First-principles data

formula & symmetry & system & theory & remark & result & observed \\
\hline
ISe8V2 & I422 & -0.75% uniaxial deformation along [110] & PET-MAD-S 1.6 (machine-learned potential) & - & total energy per atom referenced to zero strain 0.126 meV atom⁻¹; axial stress under uniaxial loading (tensile positive) -0.201 GPa & - \\
In2NSe & R-3m & - & PBEsol+SOC & - & density of states N(E) averaged over approximately EF ± 0.2 eV 0.249 states/eV per atom; ⟨vF⟩ 9.371 10⁵ m/s & - \\
ordered Zn0.5Hg0.5Te & P-4m2 & (001)-plane biaxial strain: +1% & PBEsol & - & a 4.487 Å; unit cell dimension c 6.239 Å; volumetric mass density 6.889 g/cm^3; mean distance to the closest neighbouring atom 2.696 Å; minimum first-shell coordination distance d_min of Zn 2.657 Å; longest center-to-vertex distance in the Zn coordination polyhedron 2.657 Å & - \\
AlC2TaTi2 & P6_3/mmc & (0001)-plane biaxial strain: -2.4% & PBEsol & - & theoretical band gap Eg 0.00 eV & - \\
Ge3Si11 & Imm2 & +3% [100] uniaxial strain, lateral dimensions fixed & PBE & doubtful: the gap is so narrow that the bands may be inverted & electron effective mass m* 0.31 m_e & - \\
Al2CoNb & P4/mmm & magnetic moments reversed on every other (100) plane & PBEsol & - & volumetric mass density 6.064 g/cm^3; mean distance to the closest neighbouring atom 2.709 Å & - \\
Ru7Rh3 & P-6m2 & - & LDA & - & formation enthalpy 0.00 eV/atom & - \\
S2Se2SnZr & - & atomically thin sheet, uniaxially strained by -1% along a shortest lattice vector & PBE & doubtful & E_vac − EF 5.98 eV & - \\
CCrNTi & R3m & using the TiWCN cell parameters & PBEsol & - & density of states N(E) averaged over approximately EF ± 0.2 eV 0.700 states/eV per atom; ⟨vF⟩ 2.527 10⁵ m/s; spin polarization near the Fermi level 45.66 %; largest on-site spin moment 2.122 μ_B & - \\
ordered InAs0.5Sb0.5 & P3m1 & - & PBE+D3 & - & lowest optical-branch frequency at the BZ center (negative for an imaginary mode) 32.66 cm-1 & - \\
ZnSnN2 & R3m & at 3 GPa & PBEsol & - & theoretical band gap Eg 0.00 eV & - \\
NaMgAs & P4/nmm & -1% uniaxial strain along [100] & PET-OMat-S+D3(BJ) (machine-learned potential) & - & mean atomic volume 21.9 Å^3/atom & unstrained NaMgAs (P4/nmm): volume 23.26 Å³/atom (diffraction) \\
hcp thallium & - & (0001)-plane biaxial strain: -0.5% & PBE & doubtful: the k-mesh, or the interpolation on it, may be too coarse; without LO-TO splitting & top zone-centre optical mode 80 cm-1 & - \\
Al3As2Sb & P3m1 & - & LDA & doubtful & electron effective mass m* 0.34 m_e & - \\
GeO8TiZr2 & Cm & (010)-plane biaxial strain: -3.6% & r²SCAN & - & mean atomic volume 12.6 Å^3/atom & - \\
KMgN2Sc & P-4m2 & +2.4% uniaxial deformation along [001] & GW (G0W0 from PBE) & - & theoretical band gap Eg 2.52 eV & - \\